Simulation summary

Crystal, Space group, Theory, Shear modulus [GPa], Young's modulus [GPa], expt.
O12Re2Y5, "C2/m, monoclinic", r2SCAN, 81, 211, -
Hf3B3C, Cmcm, r2SCAN, 190, 447, -
Ti2SnC MAX phase, P63/mmc, r2SCAN, 100, 245, "shear modulus = 83.9 GPa, Young's modulus = 207.4 GPa"
rocksalt scandium monoarsenide, -, PBEsol, 58, 143, -
AsLa4Te7, "P-4m2, tetragonal", r2SCAN, 30, 77, -
pyrochlore Gd2Mo2O7, -, r2SCAN, 86, 225, -
gamma-brass Ag5Cd8, -, r²SCAN+rVV10, 45, 116, -
BiKSe2, "R-3m, rhombohedral", r2SCAN, 22, 54, -